Computed values

According to DD-PBE0, cubic barium zirconate has a calculated widest gap near the Fermi level of 5.190 eV and a calculated gap between filled and empty levels of 5.190 eV. In the lab, it shows an optical gap of 4.76 eV (assuming an indirect gap, at an unstated temperature, from a Tauc plot of transmission, on a single crystal).
According to r2SCAN, TiNiAg (space group I4mm) has a density of states within about 0.4 eV of the Fermi level of 0.441 states/eV per atom.
According to r2SCAN, a neutral Co-site vacancy in Sr₂RuCoO₆ (space group C2/m) (40-site supercell) has a density of states within about 0.4 eV of the Fermi level of 0.415 states/eV per atom, a spin polarisation near the Fermi level of 36.85 %, a net spin moment of the cell of 20.16 μB and a largest spin moment on one atom of 2.991 μB.
At the r2SCAN level, a (112̄0)-oriented Ag₆Al surface (space group R3̄) (11.3 Å slab) shows a calculated band gap of 0.00 eV.
According to HSE06, a (101̄0)-oriented WCoGe surface (space group P6̄2m) (10.4 Å slab) (remark: doubtful: the cells may differ in a second way, such as a distortion that only some of them made, so their differences needn't come from the stated change) has a density of states within about 0.2 eV of the Fermi level of 0.342 states/eV per atom, a spin polarisation near the Fermi level of -11.88 % and a largest spin moment on one atom of 1.830 μB.
According to rev-vdW-DF2, Ba₆Cu₃AlGa₂₀ (space group C222) (remark: doubtful) has a density of states within about 0.4 eV of the Fermi level of 0.349 states/eV per atom.
At the PET-MAD-S 1.6 (machine-learned potential) level, Cd₃HgZnS₅ (space group R3m) (remark: without LO-TO splitting) shows a highest zone-center phonon frequency of 327 cm⁻¹.
According to HLE16, a substitutional Br impurity at the O site (site 1 of 3) in moganite (silica) (space group C2/c) (1-in-24 replacement) (remark: doubtful) has a calculated widest gap near the Fermi level of 3.679 eV. Experiment gives undoped SiO2 (quartz, P3121) a band gap of 9.0 eV (approximate).
According to PBEsol+DMFT, a substitutional In impurity at the Pb site in PbNbO₃ (space group Pm3̄m) (x_In = 25%) has a largest lasting moment of a d shell in the paramagnet of 0.152 μB and a largest instantaneous moment of a d shell of 1.460 μB.
According to HSE06, a substitutional Rb impurity at the K site in K₃B₆O₁₀Br (space group R3m) (1-in-6 replacement) has a lattice constant a of 10.13 Å, a lattice constant c of 9.009 Å, a mean distance from the doped site to its 6 nearest neighbours of 2.911 Å and a change in volume per atom of 1.054 %.
According to HSE12s, a substitutional Mg impurity at the Mn site in MnPdTe (space group R3m) (1-in-8 replacement) has a net spin moment of the cell of 4.996 μB and a largest spin moment on one atom of 4.628 μB.
At the MVS level, a (001)-oriented ZnInGa surface (space group C2/m) (11.9 Å slab) (remark: doubtful: the run may have ended in a false, metastable or unconverged electronic or spin state) shows a density of states within about 0.2 eV of the Fermi level of 0.362 states/eV per atom.
According to r2SCAN, a substitutional Ag impurity at the Mg site in MgLaPt (space group P4/nmm) (1-in-8 replacement) has a substitution energy of 0.10 eV.
At the rSCAN level, cubic perovskite BaNbO3 (space group Pm-3m) (remark: doubtful: the k-mesh, or the interpolation on it, may be too coarse) shows a density of states within about 0.4 eV of the Fermi level of 0.291 states/eV per atom.
At the PBEsol level, a substitutional N impurity at the S site in UPS (space group P4/nmm) (1-in-8 replacement) shows a density of states within about 0.4 eV of the Fermi level of 1.567 states/eV per atom, a spin polarisation near the Fermi level of 57.20 %, a net spin moment of the cell of 14.81 μB and a largest spin moment on one atom of 1.595 μB.
According to PBEsol, a substitutional As impurity at the O site (site 2 of 4) in SrTa₂O₆ (strontium metatantalate) (space group Pnma) (1-in-24 replacement) has a net spin moment of the cell of 1 μB and a largest spin moment on one atom of 0.319 μB.
At the HSE06 level, a (100)-oriented LaNi₂SnP surface (space group P4/nmm) (8.5 Å slab) shows a calculated band gap of 0.00 eV.
According to PET-OMAD-S (machine-learned potential), the (010) surface of InGeTe3 (space group P21/m) (6.4 Å film) has a surface energy of 0.31 J/m².
According to HISS, a film with its surfaces parallel to the (112̄0) planes of MgScIr₂Ga₂ (thickness ~9 Å, Al replacing the outermost Ga atoms) has a work function of 4.51 eV.
According to r2SCAN, a (100) film of CaMn2NP (about 7 Å thick (on the ordered crystal's own axes), with Fe for the outermost Mn) has a net magnetic moment of 0.74 μB per atom.
At the r2SCAN level, Rh3Pt (space group I4/mmm) shows a density of states within about 0.4 eV of the Fermi level of 1.456 states/eV per atom, a shear modulus (Hill average) of 145.9 GPa, a Young's modulus (Hill average) of 373.0 GPa, a Poisson's ratio (Hill average) of 0.278, a longitudinal speed of sound in a polycrystal of 5.659 km/s and a transverse speed of sound in a polycrystal of 3.136 km/s.
According to SevenNet-l3i5 (machine-learned potential), a neutral Sr-site vacancy in Sr₂CaAu₄Ga₃ (space group P4̄m2) (30-atom supercell, elemental reference states) has a formation energy of 2.39 eV.
At the optPBE-vdW level, a (100)-oriented CaZn₂AlSi surface (space group Imm2) (12.0 Å slab) shows a density of states within about 0.2 eV of the Fermi level of 0.366 states/eV per atom.
According to LDA, a (112̄0)-oriented Al₂WO₆ surface (space group P3̄1m) (4.8 Å slab) has a calculated band gap of 3.08 eV.
According to HISS+SOC, a (010)-oriented CsGaCl₃ surface (space group P1̄) (13.3 Å slab) has an ionization potential of 6.93 eV.
At the PBEsol level, a substitutional Re impurity at the Mn site in MnRh₂Sb (space group I4/mmm) (1-in-8 replacement) (remark: doubtful) shows a density of states within about 0.4 eV of the Fermi level of 0.539 states/eV per atom, a spin polarisation near the Fermi level of 16.20 %, a net spin moment of the cell of 28.41 μB and a largest spin moment on one atom of 3.689 μB.
According to r2SCAN, Ta₂Ni₃Ge (space group P6₃/mmc) has a lattice constant a of 4.853 Å, a lattice constant c of 7.718 Å, a density of 12.88 g/cm³, a mean distance to the nearest neighbour of 2.497 Å and a shortest distance between two atoms of 2.360 Å.
At the r2SCAN+rVV10 level, a substitutional Te impurity at the Ge site in orthorhombic copper germanate (space group Pmma) (1-in-6 replacement) (remark: not the ground state) shows a lattice constant a of 8.258 Å, a lattice constant b of 3.039 Å, a lattice constant c of 4.785 Å, a mean distance from the doped site to its 4 nearest neighbours of 1.991 Å and a change in volume per atom of 3.084 %.
According to optB88-vdW, Nb₈CN₄ (space group P4/mmm) has a density of states within about 0.4 eV of the Fermi level of 0.605 states/eV per atom.
At the HSEsol level, a substitutional Al impurity at the Si site (next to 3 Mo, 5 Si and 2 W) in W₃MoGe₂Si₆ (space group C2/m) (1-in-18 replacement) shows a density of states within about 0.4 eV of the Fermi level of 0.135 states/eV per atom.
According to vdW-DF3-opt2, a (010)-oriented Au₄CuGa surface (space group Cmmm) (21.7 Å slab) has a work function of 5.14 eV.
According to HSE06, a substitutional Sn impurity at the In site (site 3 of 3) in Cu₄In₃AlSe₈ (space group P1) (1-in-6 replacement) (remark: doubtful) has a calculated widest gap near the Fermi level of 0.674 eV. Measurements on CuIn0.75Al0.25Se2 (alloy, I-42d) find a band gap of 1.2 eV (film, optical transmission).